At the PET-OMat-S (machine-learned potential) level, Ge2VSbSe5 (P3m1) (remark: doubtful: it includes the strain energy of another functional's geometry) shows a formation energy from the elements of -0.3 eV per atom.

At the SevenNet-0 (machine-learned potential) level, GeSc2Te4 (Cmme) shows a bulk modulus of 40 GPa.

According to PBEsol, W2AlN3 (Immm) has a calculated VBM–CBM gap of 0.0 eV.

According to rev-vdW-DF2, TiTa (Cmmm) has a mean atomic volume of 17 Å³ per atom.

According to PBE+D3(BJ), 1T-HfS2 (P-3m1) (+1% biaxial strain in the (0001) plane, other dimensions held) has a calculated VBM–CBM gap of 0.9 eV. Experiment gives unstrained HfS2 (P-3m1) a band gap of 1.9 eV.

At the PBE level, Zr2Ge2TeO (P4mm) (at 10 GPa) shows a relative change in volume ΔV/V0 of -7.942 %.

According to LDA, SnSO4 (Pnma) has a mean atomic volume of 13 Å³ per atom. In the lab, SnSO4 (Pnma) shows a volume of 13.87 Å³/atom (diffraction).

According to AM05, a two-dimensional crystal of Hf2Pt2Se3S5 (+0.75% biaxial strain in its plane) has an ionization energy of 5.7 eV.